DFT results

DFT (PBEsol) run on Pd₂B [Pnnm], uniaxial [010] strain of -2.4%, laterally clamped finished: near-Fermi-level density of states (DOS, window half-width ≈ 0.2 eV) = 0.264 states/eV per atom, energy relative to the unstrained structure = 6.605 meV/atom, uniaxial stress (+ tensile, − compressive) = -6.640 GPa
r2SCAN meta-GGA run on TiNiCu4Al2 [Pmmm], +1% biaxial strain in the (010) plane finished: near-Fermi-level density of states (DOS, window half-width ≈ 0.2 eV) = 0.551 states/eV per atom
r2SCAN meta-GGA run on Hg₃Cu₇ [C2/m], ε_[001] = -1.5%, uniaxial finished: near-Fermi-level density of states (DOS, window half-width ≈ 0.2 eV) = 0.262 states/eV per atom, uniaxial stress (+ tensile, − compressive) = -2.114 GPa
DFT-LDA run on HfZrZn₂Ga₄ [I4/mmm], -0.5% equibiaxial strain in (110) finished: near-Fermi-level density of states (DOS, window half-width ≈ 0.2 eV) = 0.278 states/eV per atom
rSCAN run on NbNi2Sn [Fm-3m] finished: near-Fermi-level density of states (DOS, window half-width ≈ 0.2 eV) = 0.522 states/eV per atom, mean magnitude of the group velocity on the Fermi surface = 4.202 10⁵ m/s
TPSS run on MnIr₈ [I4/mmm] finished: near-Fermi-level density of states (DOS, window half-width ≈ 0.2 eV) = 0.855 states/eV per atom, spin polarization around the Fermi energy = 1.34 %, maximum spin magnetic moment on a single atom = 3.002 μ_B
DFT (PBEsol) run on TiNb₃CN₃ [P3m1], ε_[112̄0] = -3.6%, uniaxial finished: near-Fermi-level density of states (DOS, window half-width ≈ 0.2 eV) = 0.385 states/eV per atom, energy relative to the unstrained structure = 14.43 meV/atom, uniaxial stress (+ tensile, − compressive) = -12.84 GPa
r2SCAN meta-GGA run on CsHfBr3 [P63/mmc], on the lattice of CsHfI3 finished: near-Fermi-level density of states (DOS, window half-width ≈ 0.2 eV) = 0.573 states/eV per atom
DFT (PBEsol) run on Co4PtNi4 [I4/mmm], +1.2% uniaxial strain along [100] finished: near-Fermi-level density of states (DOS, window half-width ≈ 0.2 eV) = 0.970 states/eV per atom, spin polarization around the Fermi energy = -61.86 %, maximum spin magnetic moment on a single atom = 1.683 μ_B, energy relative to the unstrained structure = 1.400 meV/atom, uniaxial stress (+ tensile, − compressive) = 3.452 GPa
TPSS run on LiCu2F6 [P321] finished: near-Fermi-level density of states (DOS, window half-width ≈ 0.2 eV) = 0.251 states/eV per atom, spin polarization around the Fermi energy = -99.49 %, maximum spin magnetic moment on a single atom = 0.980 μ_B
HSE06 hybrid DFT run on Zn₂InSb₂ [I4/mmm], biaxially strained by +2.4% in the (110) plane, cell otherwise fixed finished: near-Fermi-level density of states (DOS, window half-width ≈ 0.2 eV) = 0.270 states/eV per atom, energy relative to the unstrained structure = 6.469 meV/atom, average in-plane normal stress (+ tensile, − compressive) = 1.534 GPa
HSE06 hybrid DFT run on RhPdP [P4/nmm] finished: near-Fermi-level density of states (DOS, window half-width ≈ 0.2 eV) = 0.143 states/eV per atom, Hill-averaged shear modulus GH = 68.27 GPa, Young's modulus (Voigt–Reuss–Hill average) = 182.9 GPa, C11 = 262.6 GPa, C12 = 155.9 GPa, C13 = 127.7 GPa
DFT (PBEsol) run on Sc₂Al [P6₃/mmc] finished: near-Fermi-level density of states (DOS, window half-width ≈ 0.2 eV) = 1.308 states/eV per atom
OFR2 run on Co2Pt7 [P-31m] finished: near-Fermi-level density of states (DOS, window half-width ≈ 0.2 eV) = 0.988 states/eV per atom, spin polarization around the Fermi energy = -28.25 %, maximum spin magnetic moment on a single atom = 2.077 μ_B
vdW-DF-C09 run on Ge3C2 [I-4m2], at 2 GPa finished: near-Fermi-level density of states (DOS, window half-width ≈ 0.2 eV) = 0.297 states/eV per atom
rev-vdW-DF2 run on CuAl₂GeO₆ [P3̄m1] finished: near-Fermi-level density of states (DOS, window half-width ≈ 0.2 eV) = 0.331 states/eV per atom, spin polarization around the Fermi energy = -93.03 %, maximum spin magnetic moment on a single atom = 0.683 μ_B
r2SCAN meta-GGA run on CsLiIn4Bi2 [P3m1] finished: near-Fermi-level density of states (DOS, window half-width ≈ 0.2 eV) = 0.325 states/eV per atom
TM run on Ta₃Cd₂ [I4/mmm] finished: near-Fermi-level density of states (DOS, window half-width ≈ 0.2 eV) = 0.505 states/eV per atom
LDA (VWN) run on RuIr₂Ge [Fm3̄m] finished: near-Fermi-level density of states (DOS, window half-width ≈ 0.2 eV) = 1.880 states/eV per atom, mean magnitude of the group velocity on the Fermi surface = 2.129 10⁵ m/s, spin polarization around the Fermi energy = -28.25 %, maximum spin magnetic moment on a single atom = 0.642 μ_B
HSEsol run on IrCo₂Cu₂Al [Imm2] finished: near-Fermi-level density of states (DOS, window half-width ≈ 0.2 eV) = 0.302 states/eV per atom, spin polarization around the Fermi energy = -14.01 %, maximum spin magnetic moment on a single atom = 2.176 μ_B
mTASK run on Cd₃SbI₃ [Pm3̄m] finished: near-Fermi-level density of states (DOS, window half-width ≈ 0.2 eV) = 0.168 states/eV per atom
DFT-LDA run on Ta₂WMoN₄ [P3m1], under 8 GPa finished: near-Fermi-level density of states (DOS, window half-width ≈ 0.2 eV) = 0.285 states/eV per atom
DFT (PBEsol) run on Zr3Se [Cmcm], +4.5% uniaxial strain along [010], other dimensions held finished: near-Fermi-level density of states (DOS, window half-width ≈ 0.2 eV) = 0.770 states/eV per atom, energy relative to the unstrained structure = 22.51 meV/atom, uniaxial stress (+ tensile, − compressive) = 7.325 GPa
SOGGA11 run on Ni4GaSn2Sb [I4/mmm] finished: near-Fermi-level density of states (DOS, window half-width ≈ 0.2 eV) = 0.729 states/eV per atom
DFT (PBEsol) run on MgRh₂Zn₃Si₂ [P3m1] finished: near-Fermi-level density of states (DOS, window half-width ≈ 0.2 eV) = 0.188 states/eV per atom
r2SCAN meta-GGA run on Ba2FeMoO6 [P4/mmm] (remark: doubtful) finished: near-Fermi-level density of states (DOS, window half-width ≈ 0.2 eV) = 0.184 states/eV per atom, spin polarization around the Fermi energy = -99.31 %, maximum spin magnetic moment on a single atom = 3.988 μ_B; vs experimental value: Ba2FeMoO6 (Fm-3m): ordered moment = 4.1 μB (for Fe, 10 K, neutron powder diffraction)
optB88-vdW run on TiSnSe₂Te₂ [P2/m] finished: near-Fermi-level density of states (DOS, window half-width ≈ 0.2 eV) = 0.539 states/eV per atom
DFT (PBEsol) run on LiSc₂Ni [P4/mmm] finished: near-Fermi-level density of states (DOS, window half-width ≈ 0.2 eV) = 0.839 states/eV per atom, mean magnitude of the group velocity on the Fermi surface = 2.964 10⁵ m/s
mBEEF run on Fe₃Sn₂ [R3̄m], +3% equibiaxial strain in (0001) finished: near-Fermi-level density of states (DOS, window half-width ≈ 0.2 eV) = 0.425 states/eV per atom, spin polarization around the Fermi energy = -4.71 %, maximum spin magnetic moment on a single atom = 2.479 μ_B; vs experimental value: unstrained Fe3Sn2 (rhombohedral, R-3m): ordered moment = 2.02 μB (for Fe, 4.2 K)
HSE06 hybrid DFT run on Ni5PdIn2 [I4/mmm] finished: near-Fermi-level density of states (DOS, window half-width ≈ 0.2 eV) = 0.351 states/eV per atom, spin polarization around the Fermi energy = -17.60 %, maximum spin magnetic moment on a single atom = 0.683 μ_B
DFT-LDA run on CuCo₂GaTe₄ [I4̄2m] (remark: not the ground state; doubtful) finished: near-Fermi-level density of states (DOS, window half-width ≈ 0.2 eV) = 0.899 states/eV per atom
DFT-LDA run on Rh3Co [Pm-3m] finished: near-Fermi-level density of states (DOS, window half-width ≈ 0.2 eV) = 1.585 states/eV per atom, mean magnitude of the group velocity on the Fermi surface = 3.864 10⁵ m/s, maximum spin magnetic moment on a single atom = 0.000 μ_B